| formula | space group | system | theory | remark | VBM depth below vacuum [eV] | lab value |
|---|---|---|---|---|---|---|
| ordered W$_{0.5}$Mo$_{0.5}$S$_2$ | No. 35 | nanosheet, 1 monolayer | DFT (LDA) | - | 6.09 | - |
| BaCuBiSe3 | P21/m | (010) surface, 6.2 Å film | AM05 | - | 4.05 | - |
| SnPb$_2$SeTe$_2$ | No. 156 | (11-20) surface plane, 4.4 Å slab | SCAN | - | 4.87 | - |
| PuCaO$_4$ | No. 166 | (11-20) surface plane, 3.8 Å slab | PBEsol+U | - | 4.76 | - |
| GeS (germanium monosulfide) | No. 156 | nanosheet, 3L | DFT (LDA) | doubtful | 6.07 | GeS (orthorhombic (GeS-type, Pnma)): ionisation energy 5.7 eV (photoemission) |
| Cd4HgO5 | C2/m | (100) surface, 4.8 Å film | DFT (LDA) | - | 5.04 | - |
| MgSnN$_2$ (magnesium tin nitride) | - | thin film exposing the (100) face, ~9 Å thick ({10-10} of the parent hexagonal lattice), outermost Sn replaced by Ge | DFT (r2SCAN) | - | 5.07 | - |
| NiS$_2$ (nickel disulfide) | No. 14 | nanosheet, 2L | vdW-DF3-opt2 | - | 5.23 | - |
| α-zirconium diiodide | No. 11 | nanosheet, 4L | HSE12 | - | 4.42 | - |
| HfZnN$_2$ | No. 166 | (11-20) surface plane, 9.9 Å slab | DFT (r2SCAN) | - | 4.45 | - |
| Ge$_2$Sb$_2$SeTe$_4$ | No. 8 | (010) surface plane, 5.9 Å slab | hybrid DFT (HSE06) | - | 4.91 | - |
| Lu$_2$O$_3$ (lutetium oxide) | No. 167 | (0001) surface plane, 9.8 Å slab | HSE03 | - | 4.21 | - |